Calculated properties

Q: What does PBEsol+SOC give for CrHO2 (space group Cc)?
A: The largest spin moment on one atom is 2.702 μB and the largest orbital moment on one atom, in size is 0.031 μB.

Q: What does r2SCAN+rVV10 give for MoSe8Ta2W (space group P1)?
A: The lattice constant a is 3.380 Å, the lattice constant b is 5.869 Å and the lattice constant c is 13.38 Å.

Task: estimate the r2SCAN meta-GGA result for the (101) face of Ca5GaZn4 (space group P4/mmm) (10.6 Å film).
Answer: density of states within about 0.2 eV of the Fermi level 0.510 states/eV per atom

Q: What does r2SCAN meta-GGA give for a neutral mercury antisite on the zinc site (HgZn) in CdHgS4Zn2 (space group P-42m) (32-atom cell, from the pure elements)?
A: The formation energy is 1.59 eV.

Task: estimate the r2SCAN+SOC result for the (001) face of AuCu2Pd2 (space group C2/m) (4.3 Å film) (remark: doubtful: it includes the strain energy of another functional's geometry).
Answer: surface energy 1.78 J/m2

Q: What does HSE06 hybrid DFT give for TiTe (space group P-6m2)?
A: The volume is 20.6 Å³/atom.
In the lab, TiTe (P63/mmc) shows a volume of 20.34 Å³/atom (diffraction).

Q: What does r2SCAN+rVV10 give for the (100) face of CoPt2 (space group I4/mmm) (4.0 Å film) (remark: doubtful: it includes the strain energy of another functional's geometry)?
A: The surface energy is 2.53 J/m2.

Q: What does MACE-MPA-0 (machine-learned potential) give for a substitutional bismuth impurity at the arsenic site (BiAs) in AsGa (space group P42/mnm) (1 in 16)?
A: The substitution energy is 1.08 eV.

Q: What does DFT (PBEsol) give for Cd2In3P3Se3Zn (space group Cm)?
A: The formation energy is -0.38 eV/atom.

Q: What does r2SCAN meta-GGA give for a neutral palladium antisite on the yttrium site (PdY) in GaPdY2 (space group Fm-3m) (32-atom cell)?
A: The density of states within about 0.4 eV of the Fermi level is 0.589 states/eV per atom.

Q: What does r2SCAN meta-GGA give for CuAuAgIn2Sn (space group Pmm2)?
A: The density of states within about 0.4 eV of the Fermi level is 0.337 states/eV per atom and the energy of mixing from Au2AgIn2Sn and Cu2AgIn2Sn in the P-4m2 structure is 3.935 meV/atom.

Q: What does DFT (PBEsol) give for the (100) face of Br2CdCl2Rb2 (space group I4/mmm) (10.4 Å film)?
A: The ionization potential is 6.07 eV.